Simulation summary

Formula, Symmetry, System, Theory, Remark, Calculated VBM–CBM gap [eV], experimental value
AlSiP, "P3m1, No. 156", -3% uniaxial strain along [0001], DFT-HSE06, -, 1.49, -
C3BrN, P21/m, -, SCAN+rVV10, -, 3.68, -
Hf2TiNbGe2, "P-4m2, No. 115", -, DFT-HSE06, -, 0.00, -
KHgF, "P4/nmm, No. 129", -, DFT-HSE06, doubtful: it relaxed to a cell whose proportions differ from the given one's by over 8%, 1.90, -
LaScPt2Zn, I-4m2, -3% biaxial strain in the (001) plane, DFT (LDA), -, 0.00, -
Ag2HgPbSe2Te2, "Fmm2, No. 42", -, DFT-HSE06, -, 0.00, -
ordered K0.25Rb0.75AgSe, "I4mm, No. 107", +3.6% shear strain between [001] and [110], DFT-r2SCAN, -, 0.96, -
2H-aluminum nitride, -, -, HSE12, -, 6.05, "band gap 6.0 eV (wurtzite, 300 K)"
ordered MgS0.5Se0.5, "P-4m2, No. 115", -1.2% uniaxial strain along [001], TASK, -, 4.99, -
8H-ZnS, P63mc, -2.4% biaxial strain in the (10-10) plane, DFT-HSE06, -, 3.36, "unstrained ZnS (8H, P63mc): band gap 3.83 eV"
BaTeF6, "C2/m, No. 12", -, DD-RSH-CAM, -, 8.67, -
YAgSe2, "C2/m, No. 12", +1% biaxial strain in the (010) plane, HSE12, -, 2.96, -
Li2ZnGeTe4, "I-4, No. 82", -, DFT-r2SCAN, -, 1.30, -
PtAg3, "Pm-3m, No. 221", "+2% uniaxial strain along [001], other dimensions held", HISS, -, 0.00, -
PtTe2, Pnnm, -, WC, -, 0.00, "PtTe2 (1T monolayer, P-3m1): band gap 0.51 eV (monolayer, film, scanning tunneling spectroscopy)"
Ni4W, "I4/m, No. 87", -, DFT-HSE06, -, 0.00, -
NbNiCuAl, "P-6m2, No. 187", -, DFT-HSE06, -, 0.00, -
ScSn2NbO6, "Amm2, No. 38", -, CAM-B3LYP, -, 6.28, -
Li2HfF6 (lithium hexafluorohafnate), "P-31m, No. 162", -, DD-PBE0, -, 12.88, -
Be4IrIn, "F-43m, No. 216", on the lattice of Be4IrAl, DFT-HSE06, -, 0.59, -
Sn2Bi2STe4, R3m, -, DFT-r2SCAN, -, 0.51, -
InBPSb, "R3m, No. 160", -0.5% uniaxial strain along [0001], DFT-PBEsol, -, 0.42, -
Y3GaN, "Pm-3m, No. 221", +0.8% uniaxial strain along [001], DFT-HSE06, -, 0.00, -
Cd3SnS4, "I-42m, No. 121", -, DFT-r2SCAN, -, 1.53, -
Sr4Au4As3P, Imm2, -1.5% biaxial strain in the (001) plane, PBE0, -, 1.27, -
CaPd5Si, "P4/mmm, No. 123", -, DFT-HSE06, -, 0.00, -
trigonal Ge2Bi2Te5, -, -, HISS, -, 1.10, -
Nb3VS10, "Pm, No. 6", -, HSE06+D3(BJ), -, 0.93, -
GaPV2O8, "C2/m, No. 12", on the lattice of AlGaV2O8, WC, -, 0.00, -
PdTe2 (palladium ditelluride), "P-3m1, No. 164", +1% uniaxial strain along [11-20], PBEsol+DMFT, -, 0.00, "unstrained PdTe2 (P-3m1): band gap 0 eV (a metal, no gap)"
CaRh2GaSi, "I4mm, No. 107", at 15 GPa, HISS+SOC, -, 0.00, -
ordered CdSe0.5S0.5, "C2/m, No. 12", -, DFT-r2SCAN, -, 0.21, -